DFT results

Cu2La (space group #191), at a pressure of 3 GPa / GGA-PBE / lattice constant a: 4.311 Å / lattice constant c: 3.747 Å / density: 7.324 g/cm³ / mean distance to the nearest neighbour: 2.698 Å / shortest distance from La to its first shell of neighbours: 3.115 Å / longest distance from La to its first shell of neighbours: 3.115 Å; vs experimental value: Cu2La (P6/mmm) at ambient pressure: a = 4.346, c = 3.82 Å (300 K, powder X-ray diffraction)
Mg7V (space group #139) / GGA-PBE / lattice constant a: 6.280 Å / lattice constant c: 8.714 Å / density: 2.136 g/cm³ / mean distance to the nearest neighbour: 3.111 Å / shortest distance from Mg to its first shell of neighbours: 3.111 Å / longest distance from Mg to its first shell of neighbours: 3.140 Å
Mn4V2O13 (space group Fmmm) / PBE+U / lattice constant a: 3.817 Å / lattice constant b: 12.01 Å / lattice constant c: 19.19 Å
ordered Ge0.9Si0.1 (space group #160), ε_biax = +3% in the (10-10) plane / GGA-PBE / lattice constant a: 4.039 Å / lattice constant c: 51.01 Å / density: 4.616 g/cm³ / mean distance to the nearest neighbour: 2.490 Å / shortest distance from Ge to its first shell of neighbours: 2.468 Å / longest distance from Ge to its first shell of neighbours: 2.557 Å
CaPbTi2O6 (space group P4mm) / GGA-PBEsol / lattice constant a: 3.851 Å / lattice constant c: 8.111 Å / density: 6.059 g/cm³ / mean distance to the nearest neighbour: 1.994 Å
BiGe2InTe5 (space group #160), at a pressure of 3 GPa / rev-vdW-DF2 / lattice constant a: 4.164 Å / lattice constant c: 51.28 Å / density: 7.161 g/cm³ / mean distance to the nearest neighbour: 2.918 Å / mean distance from the In site to its 6 nearest neighbours: 2.994 Å
O8Ru3W (space group #12), ε_biax = -4.5% in the (010) plane / GGA-PBEsol / lattice constant a: 9.053 Å / lattice constant b: 6.113 Å / lattice constant c: 4.525 Å / density: 8.156 g/cm³ / mean distance to the nearest neighbour: 1.937 Å / shortest distance from O to its first shell of neighbours: 1.935 Å
O8Ru3Ti (space group #10) / GGA-PBEsol / lattice constant a: 4.526 Å / lattice constant b: 3.051 Å / lattice constant c: 8.989 Å / density: 6.409 g/cm³ / mean distance to the nearest neighbour: 1.942 Å / β of the conventional cell: 90.01 °
AlF9Fe2 (space group #164) / PBE+U / lattice constant a: 5.387 Å / lattice constant c: 6.610 Å
TmN (space group Fm-3m) / GGA-PBE / lattice constant a: 4.826 Å / density: 10.81 g/cm³ / mean distance to the nearest neighbour: 2.413 Å / shortest distance from N to its first shell of neighbours: 2.413 Å / longest distance from N to its first shell of neighbours: 2.413 Å; vs experimental value: a = 4.8 Å (powder), density 10.84 g/cm³ (cubic, theoretical (fully dense) density)
Mn2P2S3Te3, freestanding sheet / GGA-PBEsol / lattice constant a: 6.303 Å / mean distance to the nearest neighbour: 2.300 Å / height between the outermost atoms: 3.279 Å / shortest distance from Mn to its first shell of neighbours: 2.498 Å / longest distance from Mn to its first shell of neighbours: 2.808 Å
Mo2W (space group #164), ε_biax = +1% in the (0001) plane / r2SCAN meta-GGA / lattice constant a: 4.516 Å / lattice constant c: 2.714 Å / density: 13.01 g/cm³ / mean distance to the nearest neighbour: 2.714 Å / shortest distance from W to its first shell of neighbours: 2.714 Å / longest distance from W to its first shell of neighbours: 2.762 Å
Ruddlesden-Popper O4Sr2Zr (space group #139), -0.5% uniaxial deformation along [110] / r2SCAN meta-GGA / lattice constant a: 4.117 Å / lattice constant c: 12.79 Å / density: 5.062 g/cm³ / mean distance to the nearest neighbour: 2.172 Å / shortest distance from Sr to its first shell of neighbours: 2.402 Å / longest distance from Sr to its first shell of neighbours: 2.402 Å
Ge3Si7Sn2 (space group #8) / r2SCAN meta-GGA / lattice constant a: 20.96 Å / lattice constant b: 3.959 Å / lattice constant c: 6.595 Å / density: 3.955 g/cm³ / mean distance to the nearest neighbour: 2.420 Å / β of the conventional cell: 90.13 °
ordered GaAs0.25Sb0.75 (space group #38) / GGA-PBE / lattice constant a: 4.319 Å / lattice constant b: 8.635 Å / lattice constant c: 12.21 Å / density: 5.245 g/cm³ / mean distance to the nearest neighbour: 2.598 Å
Ti4CN3 (space group R-3m), +3% biaxial strain in the (0001) plane / GGA-PBEsol / lattice constant a: 3.078 Å / lattice constant c: 28.79 Å / density: 5.178 g/cm³ / mean distance to the nearest neighbour: 2.138 Å / shortest distance from N to its first shell of neighbours: 2.134 Å / longest distance from N to its first shell of neighbours: 2.163 Å
Zr3HfO8 (space group Amm2) / GGA-PBEsol / lattice constant a: 3.579 Å / lattice constant b: 7.155 Å / lattice constant c: 10.33 Å / density: 7.285 g/cm³ / mean distance to the nearest neighbour: 2.071 Å / shortest distance from O to its first shell of neighbours: 2.061 Å
HfW2TiO8 (space group Pm) / GGA-PBEsol / lattice constant a: 4.810 Å / lattice constant b: 2.918 Å / lattice constant c: 9.645 Å / density: 8.856 g/cm³ / mean distance to the nearest neighbour: 1.971 Å / β of the conventional cell: 90.11 °
w-boron nitride, ε_biax = +0.75% in the (0001) plane / GGA-PBE / lattice constant a: 2.573 Å / lattice constant c: 4.221 Å / density: 3.405 g/cm³ / mean distance to the nearest neighbour: 1.577 Å / shortest distance from N to its first shell of neighbours: 1.577 Å / longest distance from N to its first shell of neighbours: 1.582 Å; vs experimental value: unstrained BN (wurtzite, P63mc): a = 2.553, c = 4.228 Å (XRD), density 3.48 g/cm³ (300 K)
hexagonal GaInO3 (space group #194), +1% uniaxial deformation along [0001] / GGA-PBEsol / lattice constant a: 3.319 Å / lattice constant c: 12.18 Å / density: 6.646 g/cm³ / mean distance to the nearest neighbour: 1.996 Å / shortest distance from In to its first shell of neighbours: 2.194 Å / longest distance from In to its first shell of neighbours: 2.194 Å; vs experimental value: unstrained GaInO3 (P63/mmc): a = 3.31, c = 12.039 Å (diffraction)
ordered In0.5Sc0.5N (space group #115) / GGA-PBEsol / lattice constant a: 3.495 Å / lattice constant c: 4.833 Å / density: 5.282 g/cm³ / mean distance to the nearest neighbour: 2.107 Å
Sb2V2P3Cl3 (space group Pmm2), at 1 GPa / GGA-PBEsol / lattice constant a: 3.358 Å / lattice constant b: 8.979 Å / lattice constant c: 6.966 Å / density: 4.306 g/cm³ / mean distance to the nearest neighbour: 2.369 Å / shortest distance from Sb to its first shell of neighbours: 2.636 Å
AuInSeTe (space group #160), +2.4% uniaxial deformation along [0001] / GGA-PBE / lattice constant a: 4.531 Å / lattice constant c: 22.21 Å / density: 6.537 g/cm³ / mean distance to the nearest neighbour: 2.711 Å / shortest distance from Au to its first shell of neighbours: 2.638 Å / longest distance from Au to its first shell of neighbours: 2.638 Å
ordered WSe0.25Te1.75 (space group #156) / rev-vdW-DF2 / lattice constant a: 3.505 Å / lattice constant c: 27.98 Å / density: 9.524 g/cm³ / mean distance to the nearest neighbour: 2.707 Å